Computed values

Crystal & Symmetry & Case & lab value & Functional & Remark & Result \\
\hline
ZnSe & - & +3% uniaxial strain parallel to [001] & unstrained ZnSe (F-43m): volume = 22.55 Å³/atom (diffraction) & r²SCAN+D3(BJ)-ATM & - & cell volume per atom 22.6 Å3/atom \\
Hf3TiIr4 & Imm2 & ε_biax = -1% in the (100) plane & - & r2SCAN & without LO-TO splitting & highest phonon wavenumber at q = 0 (without LO–TO splitting) 240 cm⁻¹ \\
MgZnCdSe2Te & Cm & - & - & SCAN+rVV10 & doubtful: it includes the strain energy of another functional's geometry & E_mix (ref. MgZn2Se2Te and MgCd2Se2Te, both P3m1) 0.242 meV/atom \\
zinc-blende SiGe & F-43m & - & - & GFN1-xTB (tight binding) & - & cell volume per atom 23.1 Å3/atom \\